Computed values

rock-salt YS in Fm-3m, at 2 GPa
functional: PBEsol
cell volume per atom: 19.9 Å³/atom
lab value: YS (Fm-3m) at ambient pressure: volume = 20.65 Å³/atom (diffraction)

CrB-type CuZr, biaxial ε_∥ = +1.5%, (100) plane
functional: MS2
D(E) averaged from about 0.2 eV below to about 0.2 eV above E_F: 0.954 states/eV per atom
average electron speed at the Fermi level: 2.422 10⁵ m/s

Ba2ZrSnO6 in Fm-3m, -1% biaxial strain in the (001) plane
functional: HSE06@PBE
calculated minimum direct energy gap: 5.754 eV
lab value: unstrained BaZr0.5Sn0.5O3 (alloy, Pm-3m): band gap = 4.2 eV (UV-vis diffuse reflectance at room temperature)

SnSi₅Ge₆ in Pmm2
functional: AM05
remark: doubtful: the gap is so narrow that the bands may be inverted
hole eff. mass (directional harmonic avg.): 0.148 m₀

YFe6Ga6 in Immm, on the lattice of HfFe6Ga6
functional: LDA
D(E) averaged from about 0.4 eV below to about 0.4 eV above E_F: 0.687 states/eV per atom
DOS spin polarization near E_F: -22.21 %
highest spin magnetic moment among all atomic sites: 1.571 μB
lab value: unstrained YFe6Ga6 (alloy, I4/mmm): ordered moment = 1.68 μB (for Fe, 15 K, neutron powder diffraction)

NbSiC₂ in P6₃mc
functional: PET-OMAD-S (machine-learned potential)
heat of formation: 0.11 eV per atom

Mg2ZnO3 in I4/mmm
functional: GW (G0W0@PBEsol)
calculated band gap E_g: 4.38 eV

ZrSi₅C₃Ge₃ in Pm
functional: PET-OMat-S (machine-learned potential)
lowest zone-centre optic mode frequency (negative when imaginary): -47.20 cm-1

Ga₂NP in P3m1, +1.2% [0001] uniaxial strain
functional: PET-MAD-S 1.6 (machine-learned potential)
strain-induced change in total energy: 1.698 meV/atom
stress along the uniaxial loading direction (positive for tension): 2.784 GPa

AuAg in Pm
functional: EAM (force field)
cell volume per atom: 16.8 Å³/atom

Ba₂TiSnO₆ in Amm2
functional: PBEsol
average electron effective mass: 0.41 m₀

HfTi₂VO₈ in Cm
functional: r²SCAN+rVV10
remark: doubtful: it includes the strain energy of another functional's geometry
heat of formation: -3.31 eV per atom

β-strontium disilicide, +2.4% [001] uniaxial strain
functional: r²SCAN
average Poisson strain: -0.549 %

WCrO6 in P4/mmm, at 3 GPa
functional: PET-OMat-S (machine-learned potential)
cell volume per atom: 13.4 Å³/atom

TiWO₅ in Pmn2₁
functional: PET-OMat-S (machine-learned potential)
bulk modulus B: 158 GPa

cubic lead zirconate in Pm-3m
functional: PBE
cell volume per atom: 14.7 Å³/atom
lab value: PbZrO3 (Pbam): volume = 14.25 Å³/atom (300 K, diffraction)